Crystal	Space group	Theory	Remark	Result	measured
YMgNiZn	F-43m, no. 216	r²SCAN	-	states at the Fermi level per eV per atom of its element (Y 4d) 0.84; states at the Fermi level per eV per atom of its element (Ni 3d) 0.59; states at the Fermi level per eV per atom of its element (Zn 3d) 0.011	-
Cs2MnZr3O8	R3m	r2SCAN+U shifted to the HSE06 gap	-	onset of direct absorption at 1 per μm 4.24 eV; theoretical onset above band gap 0.26 eV; onset of direct absorption at 10 per μm 5.50 eV; direct absorption at 589 nm 0.00 per μm; efficiency of an ideal solar cell 0.5 μm thick by direct absorption 0.0 %	-
I-Cu2WS4	I-42m	HSE06	-	theoretical band gap 2.34 eV	band gap 2.1 eV (powder, diffuse reflectance)
Fe7Co	P2/m, no. 10	r²SCAN	-	elastic constant (C44) 90.4 GPa; elastic constant (C55) 66.0 GPa; elastic constant (C66) 60.6 GPa; elastic constant (C15) 3.2 GPa; elastic constant (C25) -27.6 GPa; elastic constant (C35) 23.2 GPa	-
Na2FeRhO4	P2/m, no. 10	r2SCAN+U	-	Neel temperature 15 K; mean field temperature 49 K; Curie Weiss temperature 40 K; magnon bandwidth 13 meV; fastest magnon speed 0.39 km/s; slowest magnon speed 0.23 km/s	-
Y3AgAl3Si2	P-62m, no. 189	r²SCAN	-	nearest neighbours (Al–Si) 2.69 Å; nearest neighbours (Ag–Al) 2.73 Å; nearest neighbours (Y–Ag) 2.90 Å	-
EuTl3	P63/mmc, no. 194	r²SCAN	metallic, and in good metals electrons carry most of the heat	electronic thermal conductivity by Wiedemann Franz at 300 K (PBEsol) 20 W/(m K); bulk over shear modulus 4.35; longitudinal sound speed 2.09 km/s; transverse sound speed 0.88 km/s; mean sound speed 0.99 km/s; Debye temperature 96 K; minimum lattice thermal conductivity 0.23 W/(m K)	-
TiVSnC	P-3m1, no. 164	r²SCAN	metallic, and in good metals electrons carry most of the heat	bulk over shear modulus 1.62; longitudinal sound speed 6.36 km/s; transverse sound speed 3.70 km/s; mean sound speed 4.10 km/s; Debye temperature 505 K; minimum lattice thermal conductivity 1.3 W/(m K)	-
Ac3MgAlS7	P63, no. 173	r²SCAN	-	volume 24.9 Å³ per atom	-
ScCoSi2	Cmcm, no. 63	r²SCAN	-	wavelength (dip in reflectance) 560 nm; reflectance (dip in reflectance) 45 %	-
Pt2Cu2Ge	R-3m, no. 166	r²SCAN	-	nearest neighbours (Cu–Cu) 2.42 Å; nearest neighbours (Cu–Ge) 2.53 Å; nearest neighbours (Pt–Ge) 2.54 Å	-
Cu2ZrTeSeS	C2/m, no. 12	r²SCAN	-	energy above hull 64 meV/atom; cohesive energy 4.36 eV/atom; density 5.76 g/cm³; formation energy with spin-orbit coupling -0.815 eV/atom	-